Computed values

CrGa₂Sr₃O₈ in P2₁, monoclinic by r2SCAN => largest spin moment on one atom 2.000 μB
AuCeSb₂ in P4/nmm, tetragonal by LDA => largest spin moment on one atom 0.405 μB; vs experimental value: ordered moment 1.8 μB (single crystal, for Ce, 2 K, neutron diffraction)
Al₃Ga₃PAs₅ in P3m1, trigonal by PBE => volume 23.2 Å³ per atom
rock-salt vanadium(II) oxide by PBEsol+U => magnetic moment 0.00 μB per atom
GaAlN2 in Cm, -1% biaxial strain in the (100) plane by PBEsol => energy relative to the unstrained cell 2.642 meV/atom, mean in-plane stress, positive in tension -3.796 GPa
NbW₃Se₃Te₅ in Pm, monoclinic by PBE+D3(BJ) => formation energy -0.31 eV per atom
theta-tantalum mononitride in P6̄m2, hexagonal by PBEsol (remark: without LO-TO splitting) => highest zone-center phonon 554 cm⁻¹
TaSbO₅ in I4mm, tetragonal by PBE => calculated band gap 1.30 eV